How well do first-principles methods describe pyrochlore Yb2Ti2O7?

Volume. Calculations give 11.42 Å³/atom with r²SCAN, 11.01 Å³/atom with LDA, 11.34 Å³/atom with r2SCAN+D4, 11.77 Å³/atom with PBE, 11.35 Å³/atom with PBEsol, 12.11 Å³/atom with BLYP, 11.37 Å³/atom with PBE0, 11.55 Å³/atom with optB86b-vdW, 11.34 Å³/atom with SCAN, 11.55 Å³/atom with revPBE+D3, 11.98 Å³/atom with BEEF-vdW, 11.12 Å³/atom with HSE06+D3, 11.37 Å³/atom with HSE06 and 11.42 Å³/atom with vdW-DF-cx. Measurements give 11.68 Å³/atom (diffraction) and 11.48 Å³/atom (293 K, diffraction).

Density. Calculations give 7.481 g/cm³ with PBEsol and 7.32 g/cm³ with r²SCAN. Experiment gives 7310 kg/m³, or 7.31 g/cm³.

Lattice constant a. Calculations give 10.18 Å with BEEF-vdW, 10.05 Å with revPBE+D3, 9.944 Å with PBEsol, 10.06 Å with rev-vdW-DF2, 9.99 Å with r2SCANh, 9.896 Å with LDA, 10.21 Å with BLYP, 10.02 Å with r²SCAN, 10 Å with PBE0, 10.08 Å with optB88-vdW, 10.12 Å with PBE, 9.993 Å with r2SCAN+D4, 10 Å with HSE06 and 10.08 Å with B3LYP. Measurements give 10.03 Å (pyrochlore), 10.03 Å (cubic pyrochlore, 300 K, powder X-ray diffraction) and 10.034 Å (293 K, diffraction).

Bulk modulus. Calculations give 189 GPa with PBEsol, 211 GPa with HSE06, 222 GPa with HSEsol, 201 GPa with B3LYP, 214 GPa with r2SCANh, 201 GPa with LAK, 182 GPa with PBE+D3, 206 GPa with r2SCAN+D4, 198 GPa with MS2, 212 GPa with PBE0, 173 GPa with PBE, 203 GPa with r²SCAN, 208 GPa with SCAN and 205 GPa with LDA. In the lab it is 219 GPa (high-pressure X-ray diffraction).